First-principles data

Na2SeO (P-6m2, #187), at p = 10 GPa | HSE06@PBE | theoretical bandgap energy: 1.17 eV
LuYSc2O6 (P4/mmm, #123) | r²SCAN | theoretical bandgap energy: 2.99 eV
gamma-Si3N4 (Fd-3m, #227), -1.6% biaxial strain parallel to (110) | HSE06@PBE | theoretical bandgap energy: 4.57 eV [experiment: unstrained Si3N4 (Fd-3m): band gap 5.05 eV]
Al4PAs3 (Pmm2, #25), +2.25% biaxial strain parallel to (001) | r²SCAN | theoretical bandgap energy: 1.57 eV
Hf2Ta3V2C7 (R3m, #160), -1.2% biaxial strain parallel to (0001) | GGA-PBEsol | theoretical bandgap energy: 0.00 eV
CaSc2ZrO6 (R32, #155) | GGA-PBE | theoretical bandgap energy: 3.15 eV
TaNbO5 (P21/m, #11), applied [010]–[100] shear of +3.38% | GGA-PBEsol | theoretical bandgap energy: 2.06 eV
BN (Fmm2, #42), at p = 4 GPa | HSE | theoretical bandgap energy: 4.11 eV [experiment: BN (hexagonal, P63/mmc) at ambient pressure: band gap 6.0 eV]
MgCdSnGeO6 (R3, #146) | PBE0@PBE | theoretical bandgap energy: 3.96 eV
W2SeTe3 (P3m1, #156), +2.4% biaxial strain parallel to (0001) | GW (G₀W₀@PBEsol) | theoretical bandgap energy: 0.68 eV
W2MoO9 (Cmmm), -1.5% biaxial strain in the (100) plane | HSE06@PBE | theoretical bandgap energy: 1.92 eV
GaAlO3 (R3m, #160), ε_[1-100] = -2%, uniaxial | HSE06@PBE | theoretical bandgap energy: 3.68 eV [experiment: GaAlO3 (alloy, R-3c): band gap 6.45 eV (film, XPS energy-loss onset)]
Ge2Si3 (R3m, #160), +1.2% biaxial strain parallel to (0001) | GFN1-xTB (tight binding) | theoretical bandgap energy: 0.36 eV
rock salt AlN | HSE03 | theoretical bandgap energy: 5.72 eV [experiment: AlN (phase not stated): band gap 6.2 eV (298 K, second group's measurement, ±0.1 eV, optical absorption)]
SrCd2As2 (P-3m1, #164), -2.4% biaxial strain parallel to (0001) | PBE+D3 | theoretical bandgap energy: 0.29 eV
W3NbS8 (P-6m2, #187), +3% biaxial strain parallel to (0001) | GGA-PBE | theoretical bandgap energy: 0.00 eV
Al3GaO6 (R32, #155) | rSCAN | theoretical bandgap energy: 5.58 eV [experiment: Al3GaO6 (alloy, R-3c): band gap 7.88 eV (film, XPS energy-loss onset)]
ScYO3 (C2/m, #12) | GGA-PBEsol | theoretical bandgap energy: 3.80 eV [experiment: ScYO3 (phase not stated): band gap 5.8 eV (film, co-sputtered on Ge)]
WMoO6, sheet | GGA-PBEsol (remark: doubtful: the gap is so narrow that the bands may be crossed or inverted) | theoretical bandgap energy: 0.07 eV
Zr2GaBiTe2 (P-4m2) | GGA-PBE | theoretical bandgap energy: 0.00 eV
Sn2Si6C5Ge3 (P3m1), +4.5% shear strain between [1-100] and [0001] | GFN1-xTB (tight binding) | theoretical bandgap energy: 0.00 eV
CaBAs (C2/m, #12), -2.4% biaxial strain parallel to (001) | AM05 | theoretical bandgap energy: 0.00 eV
LaTiBiO6 (P312, #149) | HSE | theoretical bandgap energy: 2.99 eV
K2MgHfO4 (C2/m, #12) | WC | theoretical bandgap energy: 3.72 eV